Computed values

Calculations on Li3Sc3Ag3Al2Ga [Imm2] (+1% biaxial strain in the (001) plane) with DFT-r2SCAN yield a lattice constant a of 4.600 Å, a lattice constant b of 13.80 Å, a lattice constant c of 6.376 Å, a density of 4.946 g/cm³, a mean distance to the nearest neighbour of 2.778 Å and a shortest distance from Ga to its first shell of neighbours of 2.773 Å. With DFT-r2SCAN, we obtain for tetragonal LaRh2PtB (lanthanum rhodium platinum boride) [P4/mmm, No. 123] a lattice constant a of 4.319 Å, a lattice constant c of 4.254 Å, a density of 11.52 g/cm³ and a mean distance to the nearest neighbour of 2.321 Å. With HSE06+D3, we obtain for monoclinic ordered Hf0.5Zr0.5Br4 [P2, No. 3] a lattice constant a of 6.597 Å, a lattice constant b of 8.047 Å, a lattice constant c of 6.876 Å, a density of 4.351 g/cm³, a mean distance to the nearest neighbour of 2.533 Å and a β of the conventional cell of 108.1 °. Calculations on InO [I4/mmm] (at 8 GPa) with DFT-r2SCAN yield a lattice constant a of 3.827 Å, a lattice constant c of 9.317 Å, a density of 6.369 g/cm³, a mean distance to the nearest neighbour of 2.157 Å, a shortest distance from In to its first shell of neighbours of 2.157 Å and a longest distance from In to its first shell of neighbours of 2.157 Å. With HSE06+D3, we obtain for monoclinic ScBr2I [C2/m, No. 12] a lattice constant a of 6.763 Å, a lattice constant b of 12.26 Å, a lattice constant c of 6.960 Å, a density of 3.963 g/cm³, a mean distance to the nearest neighbour of 2.707 Å and a β of the conventional cell of 105.6 °. Calculations on 15R-SiC with DFT-HSE06 yield a lattice constant a of 3.073 Å, a lattice constant c of 37.70 Å, a density of 3.238 g/cm³, a mean distance to the nearest neighbour of 1.882 Å, a shortest distance from Si to its first shell of neighbours of 1.880 Å and a longest distance from Si to its first shell of neighbours of 1.891 Å. In experiments on it, a = 3.073, c = 37.7 Å (15R1 (cchch stacking), hexagonal axes) and the density is 3.21 g/cm³ (15R). Calculations on MgZn2AsClI2 [Pm] with DFT-r2SCAN yield a lattice constant a of 6.983 Å, a lattice constant b of 4.167 Å, a lattice constant c of 7.256 Å, a density of 4.084 g/cm³, a mean distance to the nearest neighbour of 2.483 Å and a β of the conventional cell of 90.62 °. With DFT-PBEsol, we obtain for IrSb [P63/mmc] (+1.2% uniaxial strain along [1-100]) a lattice constant a of 4.046 Å, a lattice constant c of 5.517 Å, a density of 13.47 g/cm³, a mean distance to the nearest neighbour of 2.701 Å, a shortest distance from Ir to its first shell of neighbours of 2.701 Å and a longest distance from Ir to its first shell of neighbours of 2.758 Å. When unstrained IrSb (P63/mmc) is measured, a = 3.978, c = 5.521 Å.